DFT results

PET-OMAD-S (machine-learned potential) run on ScAl3C3 (space group P63/mmc, no. 194), +2.25% biaxial strain in the (0001) plane, other dimensions held (remark: without LO-TO splitting) finished: highest zone-center phonon = 768 cm⁻¹
MACE-MPA-0 (machine-learned potential) run on Be4TeS7 (space group F-43m) finished: shear modulus (Hill average) = 22.73 GPa, Young's modulus (Hill average) = 58.76 GPa, elastic constant C11 = 70.99 GPa, elastic constant C12 = 35.27 GPa, elastic constant C44 = 26.71 GPa, Poisson's ratio (Hill average) = 0.292
LDA run on MgCoO2 (space group Pmmm), +2% biaxial strain in the (100) plane finished: largest spin moment on one atom = 2.235 μB, energy relative to the unstrained cell = 7.861 meV/atom, mean in-plane stress, positive in tension = 7.605 GPa
PBEsol run on La4PdNiO8 (space group C2/m, no. 12), at 4.5 GPa (remark: not the ground state) finished: density of states within about 0.4 eV of the Fermi level = 0.161 states/eV per atom, spin polarisation near the Fermi level = -19.88 %, largest spin moment on one atom = 0.812 μB
PBE run on TiSi (space group Cmmm), +1.6% uniaxial strain along [001] finished: density of states within about 0.2 eV of the Fermi level = 0.587 states/eV per atom, energy relative to the unstrained cell = 1.894 meV/atom, uniaxial stress, positive in tension = 2.509 GPa
LDA run on RhAl4 (space group R-3m, no. 166) finished: density of states within about 0.2 eV of the Fermi level = 0.440 states/eV per atom
PBEsol run on HfZrSn2S8 (space group C2/m), +1% uniaxial strain along [010], other dimensions held finished: calculated smallest direct gap = 0.181 eV
MACE-MPA-0 (machine-learned potential) run on Ta2WN3 (space group P-6, no. 174) finished: formation energy = -0.71 eV per atom
r2SCAN run on 2H-copper(I) gallium oxide (space group P63/mmc, no. 194) finished: shear modulus (Hill average) = 66.49 GPa, Young's modulus (Hill average) = 177.0 GPa, elastic constant C11 = 260.8 GPa, elastic constant C12 = 92.47 GPa, elastic constant C13 = 106.5 GPa
PBE run on beta-tin elemental silicon (space group I41/amd, no. 141) finished: lowest optical phonon at the zone centre (negative if imaginary) = 139.6 cm⁻¹
PBE run on SrAl2TiO6 (space group P4/mmm) finished: elastic constant C13 = 94.84 GPa, elastic constant C33 = 342.4 GPa, elastic constant C44 = 113.1 GPa, Poisson's ratio (Hill average) = 0.236, longitudinal speed of sound in a polycrystal = 8.527 km/s, transverse speed of sound in a polycrystal = 5.011 km/s
PET-OMat-S (machine-learned potential) run on ordered TiSi0.75Ge0.25 (space group P2/m, no. 10), +1% biaxial strain in the (001) plane finished: energy relative to the unstrained cell = 1.453 meV/atom, mean in-plane stress, positive in tension = 1.475 GPa
HSE03 run on tantalum monophosphide (space group P-6m2, no. 187) finished: calculated band gap = 0.00 eV; vs experiment: TaP (I41md): band gap 0 eV (metallic, no gap)
PET-OMat-S (machine-learned potential) run on Al4Ga4P5As3 (space group Cm, no. 8) finished: lowest optical phonon at the zone centre (negative if imaginary) = 62.66 cm⁻¹
LDA run on VRuO4 (space group Cmmm) finished: density of states within about 0.2 eV of the Fermi level = 0.560 states/eV per atom
r2SCAN run on L12 Ni3Pd finished: magnetic moment = 0.63 μB per atom; vs experiment: Ni0.75Pd0.25 (alloy, Fm-3m): saturation moment per atom 0.59 μB